{"formula": "Na2Ti6O13 (sodium titanium oxide)", "sg": "C2/m", "xc": "revPBE", "atomic volume [Å³ per atom]": 12.8, "expt.": "volume = 12.20 Å³/atom (diffraction)"}
{"formula": "LuCo3", "sg": "R-3m", "xc": "AM05", "atomic volume [Å³ per atom]": 13.4}
{"formula": "Ba3Ta2Se9 (barium tantalum selenide)", "sg": "P2_1/c", "xc": "HSE06+D3", "atomic volume [Å³ per atom]": 26.9, "expt.": "volume = 28.37 Å³/atom (273 K, diffraction)"}
{"formula": "Cs", "sg": "Fm-3m", "xc": "HSE", "atomic volume [Å³ per atom]": 121.0, "expt.": "Cs (Im-3m): volume = 111.66 Å³/atom (78 K, diffraction)"}
{"formula": "Mg7Si4O16H2", "sg": "C2", "xc": "LAK", "atomic volume [Å³ per atom]": 9.3, "expt.": "Mg7Si4O16H2 (Pmma): volume = 9.28 Å³/atom (diffraction)"}
{"formula": "gillespite I (FeBaSi4O10)", "xc": "rev-vdW-DF2", "atomic volume [Å³ per atom]": 14.5, "expt.": "volume = 14.19 Å³/atom (diffraction)"}
{"formula": "Hg3AsS4Cl", "sg": "P6_3mc", "xc": "r²SCAN", "atomic volume [Å³ per atom]": 25.2}
{"formula": "In", "sg": "I4/mmm", "xc": "GGA-PBE", "atomic volume [Å³ per atom]": 27.5, "expt.": "volume = 26.02 Å³/atom (diffraction)"}
{"formula": "9R-RuBaO3", "xc": "revTPSS", "atomic volume [Å³ per atom]": 13.7, "expt.": "volume = 13.78 Å³/atom (diffraction)"}
{"formula": "Heusler SnTiRu2", "sg": "Fm-3m", "xc": "vdW-DF3-opt2", "atomic volume [Å³ per atom]": 15.3}
{"formula": "pyrite-type NiS2", "xc": "MS2", "atomic volume [Å³ per atom]": 15.4, "expt.": "volume = 15.24 Å³/atom (135 K, diffraction)"}
{"formula": "D03 AlFe3", "xc": "AM05", "atomic volume [Å³ per atom]": 11.3}
{"formula": "rock-salt NbC", "sg": "Fm-3m", "xc": "HSE06+D3", "atomic volume [Å³ per atom]": 10.7, "expt.": "volume = 11.16 Å³/atom (diffraction)"}
{"formula": "GdCd4O10B3", "sg": "Cm", "xc": "DFT-LDA", "atomic volume [Å³ per atom]": 11.5, "expt.": "volume = 12.04 Å³/atom (293 K, diffraction)"}
{"formula": "ScCu2 intermetallic", "sg": "I4/mmm", "xc": "optB86b-vdW", "atomic volume [Å³ per atom]": 14.9}
{"formula": "hcp Er", "xc": "vdW-DF-cx", "atomic volume [Å³ per atom]": 29.3, "expt.": "volume = 30.50 Å³/atom (43 K, diffraction)"}